Simulation summary

Formula, Space group, Case, measured, Method, Ionization potential [eV]
In₂GaP₃, "Imm2, #44", "(100) facet, 6.1 Å film", -, HSE06@PBE, 5.66
magnesium oxide, -, "thin film exposing the (101̄0) face, about 12 Å thick", -, DFT-r2SCAN, 5.48
delta-cesium lead triiodide, "Pnma, #62", "(010) facet, 7.1 Å film", "CsPbI3 (orthorhombic perovskite, Pnma): ionisation energy = 6.25 eV (film, UPS with fitted band onset)", DFT-PBEsol, 5.88
Al5P3As2, R3m, "(11-20) surface, 5.9 Å film", -, DFT (LDA), 5.50
SnSSe, "P2/m, #10", "two-dimensional (2D) nanosheet, 1 layer", -, PBEsol+D3, 6.06
Al₂CTe, "R3m, #160", "(112̄0) facet, 7.2 Å film", -, DFT-PBE, 4.69
Ga2NAs, -, "(11-20) film, about 7 Å thick (on the ordered crystal's own axes)", -, DFT (LDA), 5.17
Ca₃Ag₃P₂As, "P6̄2m, #189", "(101̄0) facet, 18.1 Å film", -, DFT-PBEsol, 2.40